First-principles data

## BaCrSe2 (P4/nmm)
PBE results
max. atomic moment: 3.30 μ_B
magnetization: 0.00 T
unsigned degree of spin polarisation at E_F: 0.0 %
FM stabilisation energy against the most favourable competing order: -5 meV per magnetic atom

## monoclinic CuTe₂Br (P2₁/c)
r2SCAN+rVV10 results
mass density: 5.74 g/cm³
cohesive energy: 2.89 eV atom⁻¹

## tetragonal Zr₅GaO₈ (P-4m2)
PBE results
computed bandgap: 0.00 eV

## monoclinic Ti₂Fe₂BaO₈ (C2/m)
r2SCAN+U results
formation energy from the elements: -2.69 eV atom⁻¹

## triclinic Mn₄O₇ (P-1)
r2SCAN+U results
formation energy from the elements: -1.90 eV atom⁻¹

## Re3Al2 (I4/mmm)
r²SCAN results
formation energy from the elements: -0.15 eV atom⁻¹

## orthorhombic GaCs₃Cl₆ (C222₁)
r2SCAN+rVV10 results
mass density: 3.50 g/cm³
decomposition energy (negative if stable): 80 meV/atom
cohesive energy: 3.29 eV atom⁻¹

## orthorhombic SnGd₂S₅ (Pbam)
r2SCAN+rVV10 results
mean atomic volume: 20.9 Å^3/atom
experiment: volume 20.85 Å³/atom (293 K, diffraction)

## cubic RhFeTi₂ (Fm-3m)
r²SCAN results
mean atomic volume: 14.1 Å^3/atom

## orthorhombic WYN₃ (P2₁2₁2₁)
r²SCAN results
mass density: 8.66 g/cm³
decomposition energy (negative if stable): 21 meV/atom
cohesive energy: 6.48 eV atom⁻¹

## tetragonal Ag₃YO (P4/nmm)
r²SCAN results
mean atomic volume: 18.6 Å^3/atom

## rhombohedral TcFe₂ZnO₆ (R3)
r²SCAN results
formation energy from the elements: -1.63 eV atom⁻¹